DFT results

orthorhombic ZrCl3 [#63] by r2SCAN+D4 -> magnetization M 0.25 μB per atom
T2-MgAl2C2 by DFT-HSE06 -> computed minimum direct band gap 3.83 eV
orthorhombic Ba3Al8 [#71] by DFT-r2SCAN -> formation energy -0.25 eV/atom
orthorhombic CaAu4In2 [#69] by DFT-r2SCAN -> magnetization M 0.00 μB per atom
Bi2O2S [Pnnm], element: O by r2SCAN+D4, harmonic -> softest optical mode frequency at the Γ point (r2SCAN, negative for an unstable mode) 15 1/cm, r2SCAN frequency of the highest-lying Γ phonon before the LO-TO correction 548 1/cm, ω_min at cell-doubling q-points (r2SCAN, negative if imaginary) 12 1/cm, softest unstable phonon frequency calculated with the r2SCAN functional (negative, or 0 if there is none) 0 1/cm, r²SCAN maximum phonon frequency ω_max 548 1/cm, mean vibrational frequency from the r²SCAN functional 218 1/cm
triclinic PdV2S4 [#2] by DFT-r2SCAN -> magnetization M 0.00 μB per atom
wurtzite CdSe [#186] by r2SCAN+rVV10 -> magnetization M 0.00 μB per atom
tetragonal LaGaSi [#109] by DFT-PBE -> magnetization M 0.00 μB per atom
trigonal Mn(OH)Br [#156] by r2SCAN+rVV10 -> largest local moment 4.21 μB, μ_0M_s 0.00 T, magnetic energy difference ΔE = E_other − E_FM (lowest-energy other order) -8.3 meV per magnetic atom
hexagonal AgNbS2 [#194] by DFT-PBE -> volume 19.3 Å3/atom
cubic Li3SbS4 [#215] by DFT-PBE -> volume 29.5 Å3/atom
rhombohedral CsAg3Tl2P2 [#166] by DFT-HSE06 -> computed minimum direct band gap 1.44 eV
stishovite (SiO2) [#136] by G0W0 from r2SCAN -> smallest vertical quasi-particle gap at the G₀W₀ level with an r²SCAN reference 9.14 eV, offset of the smallest direct gap above the band gap in G0W0 starting from r2SCAN 0.00 eV; vs measured: optical gap 8.75 eV (single crystal, 290 K, optical absorption threshold)
cubic K2LiAlF6 by PBEsol, fully quasi-harmonic -> full-QHA α_V/3 at room temperature (PBEsol) 52.0 ppm/°C
elpasolite Cs2NaInF6 by PBE0 -> computed bandgap 8.54 eV
V2F5 [C2/c] by r2SCAN+rVV10 -> volume 12.2 Å3/atom
orthorhombic BaCo2O3 [#36] by r2SCAN+U+rVV10 -> magnetization M 0.00 μB per atom
V3Fe [Pm-3n] by DFT-r2SCAN -> rigidity modulus 89 GPa, Young's modulus 230 GPa
NaNbO3 [R32] by DFT-r2SCAN -> formation energy -2.61 eV/atom; vs measured: NaNbO3 (rhombic, Pbcm): formation enthalpy -1325 kJ/mol (298 K)
triclinic NaNO3 [#2] by r2SCAN, harmonic -> softest optical mode frequency at the Γ point (r2SCAN, negative for an unstable mode) 38 1/cm, r2SCAN frequency of the highest-lying Γ phonon before the LO-TO correction 1424 1/cm, ω_min at cell-doubling q-points (r2SCAN, negative if imaginary) -23 1/cm, softest unstable phonon frequency calculated with the r2SCAN functional (negative, or 0 if there is none) -23 1/cm, r²SCAN maximum phonon frequency ω_max 1501 1/cm; vs measured: NaNO3 (R-3c): highest zone-centre phonon 1384 cm⁻¹ (powder, film, micro-Raman)
K4NiPd3F12 [Im-3m] by r2SCAN+U -> volumetric mass density 4.24 g/cm3
triclinic Pb(OH)3 [#1] by DFT-r2SCAN -> volume 10.4 Å3/atom
Ba3Zr4SnO12 [R3m] by DFT-r2SCAN -> computed minimum direct band gap 3.82 eV
orthorhombic Th2SbON [#67] by DFT-HSE06 -> formation energy -2.37 eV/atom
hexagonal NaHg2O2I [#180] by DFT-PBE -> formation energy -0.72 eV/atom
tetragonal Sc2Cu [#140] by DFT-PBE -> volume 20.3 Å3/atom
orthorhombic Sr2CaF6 [#71] by r2SCAN0 -> computed minimum direct band gap 10.36 eV, volumetric mass density 4.03 g/cm3, energy relative to competing phases 12 meV per atom
ZnWTeO6 [P21212] by DFT-r2SCAN -> volumetric mass density 6.62 g/cm3, energy relative to competing phases 46 meV per atom, energy of cohesion 4.93 eV/atom
trigonal CeMn2O6 [#162] by r2SCAN+U -> volumetric mass density 5.59 g/cm3, energy relative to competing phases -5 meV per atom
rhombohedral BaPa2O6 [#166] by DFT-r2SCAN -> computed bandgap 3.32 eV
rhombohedral RaHfF6 [#148] by r2SCAN+rVV10 -> formation energy -4.18 eV/atom
tetragonal Li9Cu2O2F7 [#139] by r2SCAN+rVV10 -> formation energy -2.46 eV/atom